First-principles data

Q: What does HSE06+D3(BJ) give for hexagonal aluminum nitride (space group P6_3/mmc) (optimized from the NiAs prototype)?
A: The calculated smallest direct gap is 6.583 eV.
When AlN (F-43m) is measured, the smallest direct gap is 5.93 eV (film, spectroscopic ellipsometry).

Task: estimate the r2SCAN result for tetragonal barium aluminum hafnium oxide BaAl2HfO6 (space group P4/mmm) (pressure: 5 GPa).
Answer: calculated smallest direct gap 3.047 eV

Q: What does HSE03 give for GeHf3O8 (space group C2/m)?
A: The calculated smallest direct gap is 3.684 eV.

Q: What does HSE06@PBE give for cubic potassium hexabromotellurate (space group Fm-3m) (pressure: 2 GPa) (remark: doubtful: the step to a band edge, which was taken from another method's bands, may not hold here)?
A: The calculated smallest direct gap is 2.690 eV.

Task: estimate the HSE06@PBE result for a sheet of GeBi2Te4 (-0.8% uniaxial strain in its plane, at right angles to a shortest lattice vector).
Answer: calculated smallest direct gap 1.489 eV

Task: estimate the HSE06@PBE result for Ga4Se3S (space group P3m1).
Answer: calculated smallest direct gap 1.869 eV

Q: What does HSE06@PBE give for Ba2HfPbO6 (space group P4/mmm)?
A: The calculated smallest direct gap is 2.256 eV.

Q: What does HSE06@PBE give for CaSnO3 (space group R-3)?
A: The calculated smallest direct gap is 5.021 eV.

Q: What does PBEsol give for orthorhombic magnesium lead zirconium sulfide MgPbZr2S6 (space group Pmm2)?
A: The calculated smallest direct gap is 1.662 eV.

Task: estimate the HSE06 result for trigonal zirconium tin sulfide ZrSnS4 (space group P3m1).
Answer: calculated smallest direct gap 2.502 eV

Q: What does PBEsol give for monoclinic ordered Sn0.5Ge0.5Sb2Te4 (space group Cm) (remark: doubtful: the gap is so narrow that the bands may be crossed or inverted)?
A: The calculated smallest direct gap is 0.064 eV.

Task: estimate the PBEsol result for wurtzite gallium phosphide (under biaxial strain of +1.6% in the (10-10) plane, other dimensions fixed).
Answer: calculated smallest direct gap 1.206 eV
Measurements on GaP (P63mc) find a band gap of 2.19 eV (nanostructure, film, 10 K, photoluminescence excitation).